{"formula": "TiZr5N5", "sg": "C2/m", "xc": "r²SCAN", "electronic density of states near the Fermi level (within about 0.4 eV) [states/eV per atom]": 0.412}
{"formula": "Sr2YTaO6", "sg": "P21/c", "case": "at 4 GPa", "xc": "HSE06", "computed bandgap energy [eV]": 5.5, "experiment": "Sr2YTaO6 (P21/c) at ambient pressure: band gap = 4.7 eV (powder, diffuse reflectance)"}
{"formula": "Hf3Ti2In3", "sg": "Immm", "xc": "PET-MAD-S 1.6 (machine-learned potential)", "compression modulus [GPa]": 94}
{"formula": "HfTiMo2O10", "sg": "P-1", "case": "+1.6% uniaxial strain along [001]", "xc": "r²SCAN", "hole conductivity effective mass (directional harmonic mean) [m_0]": 0.677, "strain energy Es [meV per atom]": 2.952, "uniaxial stress (tension positive) [GPa]": 3.910}